Calculated properties

Crystal & Symmetry & Case & Theory & Remark & Result & lab value \\
\hline
SrB2C6 & Fmm2 & - & r2SCAN meta-GGA & - & average volume per atom 12.4 Å³ per atom & - \\
Ca(IO3)(OH) & P1 & - & r2SCAN meta-GGA & - & theoretical density 3.42 g/cm³; signed distance to the hull of all other phases (positive above) 55 meV per atom; cohesive energy per atom 3.83 eV/atom & - \\
titanium tantalum nitride Ti2TaN3 & P-3m1 & - & r2SCAN meta-GGA & - & theoretical density 8.93 g/cm³; signed distance to the hull of all other phases (positive above) 107 meV per atom; cohesive energy per atom 6.92 eV/atom; density of states at the Fermi energy 0.42 per eV per atom & - \\
RbVB2O6 & P21/c & - & a symmetry test for piezoelectricity & - & (e31,f²/ε)_max 0.0 GPa; dh 0.0 pC/N; maximum shear piezoelectric coefficient 0.0 pC/N; highest piezoelectric coupling k² for thickness-shear vibration 0.0 % & - \\
barium zinc vanadium oxide BaZn2V2O8 & P-3 & - & r2SCAN meta-GGA & - & theoretical density 3.80 g/cm³; signed distance to the hull of all other phases (positive above) 1 meV per atom; cohesive energy per atom 5.34 eV/atom & - \\
HfGeTe2Se & P21/m & gap: G0W0, wavelength: 1064, thickness: 500 & derived from G₀W₀@r2SCAN & - & computed fundamental band gap from G₀W₀ 0.64 eV & - \\
strontium rhodium silicide SrRh2Si2 & I4/mmm & - & DFT (PBEsol) & - & ρph(300 K) along the most conductive axis 10.54 uOhm cm; electrical resistivity anisotropy ratio (max/min) 1.67; Ziman resistivity ρe-ph at T = 77 K 1.87 uOhm cm; temperature coefficient of the phonon-limited resistivity at 300 K 0.38 % per K; electron mean free time in the Drude model at 300 K 18.9 fs; plasma frequency (PBEsol) 4.24 eV & - \\
K3NaSr4Bi4 intermetallic & P-3m1 & - & r2SCAN meta-GGA & - & theoretical density 5.05 g/cm³; signed distance to the hull of all other phases (positive above) 29 meV per atom; cohesive energy per atom 2.53 eV/atom & - \\
KSrMg2Rh intermetallic & P21/m & - & a learned potential, on a structure that the potential relaxed and DFT didn't & - & volume after relaxation with a machine-learning interatomic potential instead of DFT 33.97 Å³ per atom; energy of formation ΔEf from a machine-learned interatomic potential at the geometry optimized with that potential rather than DFT -0.144 eV/atom; MLP-predicted formation energy with respect to competing phases for a structure relaxed by the MLP only, without DFT 102 meV per atom & - \\
K2Si4O9 & P63/m & - & HSE06 hybrid DFT & - & computed minimum direct band gap 6.99 eV & - \\
Dy2Pt4Ga3 intermetallic & R-3m & - & r2SCAN meta-GGA & - & theoretical density 12.53 g/cm³; signed distance to the hull of all other phases (positive above) 71 meV per atom; density of states at the Fermi energy 0.65 per eV per atom & - \\
MoO3-II & P21/m & - & r2SCAN+rVV10 & - & computed minimum direct band gap 3.20 eV & MoO3 (orthorhombic alpha-MoO3, Pnma): smallest direct gap 3.2 eV (nanostructure, diffuse reflectance spectroscopy) \\
Ba2BiSbO6 & R-3 & - & HSE06 hybrid DFT & - & total (electronic + ionic) dielectric constant 33.3 & - \\
silver tantalum sulfide AgTaS3 & Cmcm & - & HSE06 hybrid DFT & - & formation energy -0.79 eV/atom & - \\
Ti2O3(OH)2·2H2O & C2/m & - & HSE06 hybrid DFT & - & computed minimum direct band gap 4.65 eV & - \\
RbTl3(TeO3)2 & C2 & - & G₀W₀@r2SCAN (with r2SCAN's spin-orbit coupling added) & - & computed spin-orbit-corrected G0W0 minimum direct gap 4.11 eV; smallest vertical gap minus band gap by single-shot GW including spin-orbit effects 0.14 eV & - \\
ZnBrCl & Pna21 & - & r2SCAN meta-GGA & - & formation energy -1.21 eV/atom & - \\
LiZnSiPN4 & Pc & - & r2SCAN+rVV10 & - & upper NQR transition frequency ν_+ of ¹⁴N 2.091 MHz & - \\
RbNaSiO3 & P21 & - & r2SCAN, of the electrons alone, at long wavelengths & - & refr. index 1.590; birefringence Δn 0.016 & - \\
barium strontium aluminum silicide BaSrAl2Si2 & Pmm2 & - & isotropic Eliashberg theory in PBEsol & - & isotropic Eliashberg Tc 5.2 K & - \\
Ti3SnC & Pm-3m & wavelength: 450, thickness: 10 & PBEsol, from the optical spectrum & - & free-carrier plasma frequency ωp 1.94 eV & - \\
BaCa2TiO5 & Immm & - & r2SCAN meta-GGA & without LO-TO splitting & highest optical phonon frequency at Γ 624 cm-1 & - \\
Pb(OH)Cl & C2/m & - & vdW-DF-cx & - & formation energy -1.21 eV/atom & Pb(OH)Cl (laurionite, Pnma): formation enthalpy -110.1 kcal/mol \\
monoclinic Cu2SiS3 & Cc & - & r2SCAN meta-GGA & - & theoretical density 3.99 g/cm³; signed distance to the hull of all other phases (positive above) 6 meV per atom; cohesive energy per atom 4.10 eV/atom & density 3.63 g/cm³ (low-temperature) \\
β-Pb3V2O8 & - & - & r2SCAN+rVV10 & - & formation energy -2.11 eV/atom & formation enthalpy -567.7 kcal/mol (powder, 298.15 K, from the elements, solution calorimetry) \\
palladium mercury sulfide Pd3Hg2S2 & R-3m & - & r2SCAN meta-GGA & - & formation energy -0.34 eV/atom & - \\
iron indium oxide Fe2InO4 & C2/m & - & r2SCAN meta-GGA & - & maximum local moment m_max 3.49 μ_B; spontaneous magnetization 0.00 T; FM stabilisation energy against the most favourable competing order -89 meV per magnetic atom & - \\
Ba3Ge2O4Te3 & R3m & - & r2SCAN meta-GGA & - & formation energy -2.02 eV/atom & - \\
CoSBr & Pmmn & - & HSE06 hybrid DFT & - & computed band gap 1.13 eV & - \\
KLaS2 & R-3m & - & HSE06, on the structure from r2SCAN+rVV10 & - & high-frequency dielectric constant (HSE06) 4.26 & - \\
orthorhombic perovskite YGaO3 & - & - & r2SCAN meta-GGA & - & theoretical density 6.25 g/cm³; signed distance to the hull of all other phases (positive above) 31 meV per atom; cohesive energy per atom 6.10 eV/atom & - \\
Zr2Bi & I4/mmm & - & r2SCAN+rVV10 & - & theoretical density 9.19 g/cm³; signed distance to the hull of all other phases (positive above) -20 meV per atom; cohesive energy per atom 5.28 eV/atom; density of states at the Fermi energy 0.63 per eV per atom & - \\